DFT results

| Crystal | Space group | Case | Functional | Remark | V/N [Å^3/atom] | measured |
|---|---|---|---|---|---|---|
| AsGa$_{2}$In$_{3}$Sb$_{4}$ | R3m | - | DFT-PBE | - | 33 | - |
| MoNb | Cmmm | - | DFT (r2SCAN) | - | 17 | - |
| AlGeZn | P4mm | - | SevenNet-0 (machine-learned potential) | doubtful: it relaxed to a cell whose proportions differ from the given one's by over 8% | 19 | - |
| Bi$_{3}$GaIn$_{3}$Sb | Pmm2 | uniaxial [100] strain of -0.5% | DFT-PBEsol | - | 28 | - |
| CsCl-type MgPd | Pm$\bar{3}$m | uniaxial [001] strain of +1% | LAK | - | 16 | unstrained MgPd (Pm-3m): volume = 15.78 Å³/atom (diffraction) |
| Pr<sub>3</sub>BePSe<sub>4</sub> | P-43m, no. 215 | - | MACE-MPA-0 (machine-learned potential) | - | 28 | - |
| MgLi2In | Fm-3m | - | DFT-PBEsol | - | 18 | - |
| Ge7C | Cm | - | DFT-PBEsol | - | 20 | - |
| RuNiCu3 | I4mm | -0.8% biaxial strain in the (110) plane | DFT-PBEsol | - | 12 | - |
| CaCuZn$_{4}$ | Cmmm | biaxial ε$_{∥}$ = +0.75%, (001) plane | DFT-PBEsol | - | 16 | - |
| baddeleyite-type titanium(IV) oxide | P2$_{1}$/c | 16 GPa | PET-MAD-S 1.6 (machine-learned potential) | - | 9 | TiO2 (P21/c) at ambient pressure: volume = 8.68 Å³/atom (diffraction) |
| hexagonal germanium(IV) oxide | - | biaxial ε$_{∥}$ = -0.75%, (11$\bar{2}$0) plane | CHGNet 0.3.0 (machine-learned potential) | - | 14 | unstrained GeO2 (P3221): volume = 13.53 Å³/atom (diffraction) |
| SnZrS3 | R3m | - | DFT-PBEsol | - | 26 | SnZrS3 (Pnma): volume = 23.63 Å³/atom (295 K, diffraction) |
| HfZrO$_{4}$ (hafnium zirconate) | Pmmn | - | DFT-PBE | - | 11 | - |
| LaNi$_{3}$Pb$_{2}$ | P6/mmm | - | SevenNet-l3i5 (machine-learned potential) | - | 20 | - |
| Ge (germanium) | - | - | DFT-PBE | - | 24 | volume = 22.63 Å³/atom (298 K, diffraction) |
| CaF$_{2}$ (calcium difluoride) | P4$_{2}$/mnm | 2.5 GPa | PET-OMAD-S+D3(BJ) (machine-learned potential) | - | 15 | CaF2 (Fm-3m) at ambient pressure: volume = 13.50 Å³/atom (100 K, diffraction) |
| Ag$_{3}$Au$_{3}$Sn$_{2}$ | Pm | - | DFT-PBEsol | - | 19 | - |
| GeO$_{4}$Si | P$\bar{4}$2$_{1}$m | biaxial ε$_{∥}$ = +2%, (001) plane | DFT-PBEsol | - | 9 | - |
| AgCoF$_{6}$K$_{2}$ | Fm$\bar{3}$m | - | DFT-PBE | - | 16 | - |
| HfO$_{8}$TiZr$_{2}$ | Pm | uniaxial [100] strain of +1.2% | PET-MAD-S 1.6 (machine-learned potential) | - | 20 | - |
| CdO$_{2}$Sn | P4/nmm | 1.5 GPa | DFT (r2SCAN) | - | 19 | - |
| CRe$_{2}$SiY | Cmcm | 2 GPa | MACE-MPA-0 (machine-learned potential) | - | 16 | - |
| Lu2O3 | R3m | - | optB88-vdW | - | 14 | Lu2O3 (I213): volume = 13.94 Å³/atom (diffraction) |